DFT results

[WC] indium monobismuthide (P63/mmc): average volume per atom = 30.5 Å^3/atom [experiment: InBi (P4/nmm): volume 29.88 Å³/atom (diffraction)]
[r2SCAN meta-GGA] Ca-Au-Pb compound Ca2Au2Pb (P4/mbm): unit cell dimension a = 8.021 Å, cell length c = 3.894 Å, theoretical density = 9.032 g/cm^3, average nearest-neighbor distance ⟨dNN⟩ = 2.961 Å, shortest Au–neighbor distance in the first coordination shell = 2.802 Å, d_max from Au to its first coordination shell = 3.178 Å [experiment: a = 8.038, c = 3.825 Å (293 K, diffraction)]
[DFT (PBE)] As4S3Se3, sheet, +2% biaxial strain in its plane (remark: doubtful): ionization energy = 5.37 eV
[DFT (PBEsol)] zirconium(II) bromide, 2D slab: ΔHf = -1.51 eV/atom
[DFT (PBE)] WC-type niobium mononitride: average volume per atom = 10.9 Å^3/atom [experiment: volume 10.44 Å³/atom (diffraction)]
[r2SCAN meta-GGA] niobium monophosphide (Fm-3m): density of states within about 0.2 eV of the Fermi energy = 0.695 states/eV per atom, average Fermi velocity = 7.372 10⁵ m/s, modulus of rigidity (Hill average) = 88.95 GPa, Hill Young's modulus EH = 228.6 GPa, elastic stiffness constant C11 = 417.0 GPa, elastic stiffness constant C12 = 57.33 GPa
[DFT (PBE)] InScSiGeO7 (P1): ΔHf = -2.36 eV/atom
[DFT (PBE)] CuGaTi2Se6 (P4/mmm): ΔHf = -0.24 eV/atom
[DFT (PBEsol)] SiGe (P3m1) (remark: without LO-TO splitting): highest Γ-point phonon frequency = 478 cm⁻¹ [experiment: Si0.5Ge0.5 (diamond-type random alloy, Fd-3m): highest zone-centre phonon 490 cm⁻¹ (film, 300 K, Raman scattering)]
[DFT (PBEsol)] CsLiSnN2 (cesium lithium tin nitride) (P-4m2), -0.5% biaxial strain in the (001) plane (remark: doubtful): harmonic average of the effective mass of holes over crystal directions = 1.534 mₑ
[optB88-vdW] ordered Cd0.5Zn0.5Se0.5Te0.5 (R3m), -3.6% biaxial strain in the (10-10) plane (remark: without LO-TO splitting): highest Γ-point phonon frequency = 213 cm⁻¹
[DFT (PBEsol)] ordered LaGa0.5Al0.5O3 (P4/mcc): theoretical density = 6.964 g/cm^3, average nearest-neighbor distance ⟨dNN⟩ = 2.024 Å, unit cell dimension a = 5.389 Å, cell length c = 7.726 Å
[SevenNet-0 (machine-learned potential)] Cu2SSe (P-6m2), at 9 GPa: average volume per atom = 17.0 Å^3/atom
[r2SCAN meta-GGA] YGeVO5 (P-1): largest atomic spin magnetic moment = 1.880 Bohr magnetons
[rSCAN] Ti3AlN4 (titanium aluminum nitride) (Pm-3m): density of states within about 0.2 eV of the Fermi energy = 0.377 states/eV per atom
[SevenNet-l3i5 (machine-learned potential)] Hf-Zr-Ta-Mo compound HfZr2TaMo2 (Imm2), -1.5% biaxial strain in the (001) plane: strain energy Es = 4.995 meV/atom, mean in-plane stress σ∥ (positive = tensile) = -2.784 GPa
[DFT (PBE)] spinel magnesium gallium oxide (Fd-3m), at 3 GPa: calculated E_gap = 3.51 eV
[DFT (PBE)] CuSnF6 (copper tin fluoride) (R-3): average volume per atom = 14.5 Å^3/atom [experiment: volume 13.12 Å³/atom (diffraction)]
[PET-OMat-S (machine-learned potential)] Ni4GeSi3 (R3): modulus of rigidity (Hill average) = 34.66 GPa, Hill Young's modulus EH = 97.11 GPa, elastic stiffness constant C11 = 231.2 GPa, elastic stiffness constant C12 = 130.7 GPa, elastic stiffness constant C13 = 136.1 GPa, elastic stiffness constant C33 = 201.9 GPa
[MACE-MPA-0 (machine-learned potential)] GaInNSb (R3m): ΔHf = 0.09 eV/atom
[PET-OMAD-S (machine-learned potential)] B11 AgTi, +1.5% biaxial strain in the (001) plane, other dimensions held: strain energy Es = 5.165 meV/atom, mean in-plane stress σ∥ (positive = tensile) = 3.179 GPa
[MACE-MPA-0 (machine-learned potential)] Mg3SnZn2O6 (magnesium tin zinc oxide) (Cm) (remark: without LO-TO splitting): highest Γ-point phonon frequency = 545 cm⁻¹
[HSE06@PBE] Zn3SSeTe (P3m1), +0.75% biaxial strain in the (0001) plane: calculated lowest direct band-gap energy E_dir = 1.117 eV
[PET-OMat-S (machine-learned potential)] ruthenium disulphide (Pnnm): frequency of the lowest Γ-point optical mode (negative values denote imaginary frequencies) = 152.9 cm⁻¹